Simulation summary

| Crystal | Symmetry | System | Theory | Calculated band gap [eV] | observed |
|---|---|---|---|---|---|
| PbS | P6_3/mmc | - | HLE17 | 0.82 | PbS (phase not stated): band gap 0.41 eV (bulk value) |
| SrRhGa3 | I4mm | (100)-oriented surface, film 8.7 angstroms in thickness | HSE | 0.00 | - |
| NaAsS2 | C2/c | - | LDA | 1.28 | NaAsS2 (P21/c): band gap 2.23 eV |
| MnFe4Ni | Amm2 | (010) surface, 5.7 Å film | HSE | 0.00 | - |
| CaZnIn2N2 | Imma | - | GAM | 0.00 | - |
| BaSr2Zn | - | slab model of the (110) surface, ~8 Å thick, indexed on the ordered crystal's axes, outermost Ba replaced by La | N12 | 0.00 | - |
| Ta2Nb5Co6 | R-3m | (10-11)-oriented surface, film 8.4 angstroms in thickness | HSE | 0.00 | - |
| WMoSe2Te2 | Cm | freestanding sheet, number of layers: 1 | r2SCAN+D3(BJ) | 1.23 | - |